Calculated properties

Q: What does DFT (LDA) give for Pb₂NbTiO₆ in P4/mmm, tetragonal (+3% uniaxial strain along [110])?
A: The magnetic moment is 0.00 μ_B/atom.

Q: What does DFT-PBEsol give for MnFeNiO₄ in Imma, orthorhombic (at 7.5 GPa)?
A: The cell volume per atom is 9.5 Å³/atom.

Q: What does TASK give for In₂GaP₃ in I4̄m2, tetragonal (-2% biaxial strain in the (110) plane)?
A: The me* is 0.19 m₀.

Task: estimate the DFT (LDA) result for CdGa₅ in P6̄m2, hexagonal.
Answer: cell volume per atom 17.9 Å³/atom

Q: What does PBE0 give for Sc₅GaN₆ in P4/mmm, tetragonal?
A: The computed bandgap is 1.79 eV.

Q: What does revPBE give for Mo₄O₅ in I4/m, tetragonal (remark: doubtful: the cell's symmetry or starting geometry may have kept it from a lower structure)?
A: The average DOS within approximately ±0.2 eV of the Fermi level is 0.672 states/eV per atom.

Task: estimate the DFT-r2SCAN result for BiOBr in Pnma, orthorhombic (+2.25% biaxial strain in the (001) plane, other dimensions held).
Answer: harmonic average of the effective mass of holes over crystal directions 1.183 m₀, strain energy 6.055 meV/atom and mean in-plane stress (negative in compression) 1.767 GPa

Task: estimate the DFT (LDA) result for Pd2Te2SeS in P3m1 (P3m1 order with 50% unlike pairs).
Answer: average DOS within approximately ±0.4 eV of the Fermi level 0.404 states/eV per atom

Task: estimate the DFT-PBE result for HgS in P3₁21, trigonal (remark: doubtful).
Answer: average DOS within approximately ±0.4 eV of the Fermi level 0.285 states/eV per atom

In the lab, RuAs2 (Pnnm) shows a volume of 16.61 Å³/atom (diffraction).
Task: estimate the DFT-PBE result for anduoite (RuAs₂).
Answer: cell volume per atom 17.2 Å³/atom

Q: What does DFT-PBE give for Ti₂Ge in R3̄m, rhombohedral?
A: The average DOS within approximately ±0.2 eV of the Fermi level is 0.605 states/eV per atom and the average Fermi velocity is 1.920 10⁵ m/s.

Task: estimate the DFT (LDA) result for AlV2O4 in Fd-3m.
Answer: average DOS within approximately ±0.4 eV of the Fermi level 0.685 states/eV per atom, electron spin polarization in an energy window around EF 1.47 % and largest on-site spin moment 0.210 Bohr magnetons

Task: estimate the DFT-HSE06 result for Nb₂VN₃ in P6̄m2, hexagonal.
Answer: computed bandgap 0.00 eV

Task: estimate the DFT-PBE result for Ru2PtNi in Cmmm (on the lattice of Fe2PtNi).
Answer: ⟨dNN⟩ 2.602 Å and average distance from the Ru site to its 12 nearest neighbors 2.625 Å

Q: What does DFT-PBE give for TaNb₂N₃ in Amm2, orthorhombic (+2% uniaxial strain along [100], other dimensions held)?
A: The average DOS within approximately ±0.4 eV of the Fermi level is 0.193 states/eV per atom, the strain energy is 7.724 meV/atom and the uniaxial stress σ (positive in tension) is 11.73 GPa.

Task: estimate the DFT-PBEsol result for rock-salt TaC in Fm-3m.
Answer: average DOS within approximately ±0.2 eV of the Fermi level 0.310 states/eV per atom and average Fermi velocity 9.727 10⁵ m/s